Computed values

Compound  Symmetry  System  observed  Method  Remark  Magnetic moment [μB per atom]
monoclinic iron(II) bromide  C2/m, No. 12  using the MnBr2 cell parameters  unstrained FeBr2 (P-3m1): saturation moment per atom = 1.416 μB (in a saturating field, 4.2 K, magnetization above the metamagnetic transition at 3.15 T)  EV93  -  0.00
orthorhombic Mn5Co6Si  Immm, No. 71  -  -  r²SCAN  -  1.75
orthorhombic MnFeCo3Ni3  Cccm, No. 66  +2% (001) biaxial strain  -  HSE06  -  1.90
orthorhombic TaV3Au8  Immm, No. 71  -  -  r²SCAN  -  0.47
tetragonal Ti2FeIr  P4/mmm, No. 123  -  -  r2SCAN+SOC  -  0.18
L21 FeCo2Ga  -  at 6 GPa  FeCo2Ga (Fm-3m) at ambient pressure: saturation moment per atom = 1.292 μB  r²SCAN  -  1.27
monoclinic Li2NiBr5  Cm, No. 8  +0.8% (010) biaxial strain  -  HSE06  -  0.00
NbCo6Al5  Cmmm  -  -  HISS  -  0.60
tetragonal Np2Te5  P42/nmc, No. 137  under uniaxial strain of +1% in the [110] direction  -  PBEsol  doubtful: the k-mesh, or the interpolation on it, may be too coarse  0.92
monoclinic manganese molybdate  C2/c, No. 15  using the CuMoO4 cell parameters  -  rVV10  -  0.83
tetragonal Mn4Co2GaSi  P-4m2, No. 115  -1.2% (001) biaxial strain  -  PBEsol  doubtful  0.63
KMoOsO6  P-31c  -  -  PBEsol  doubtful  0.15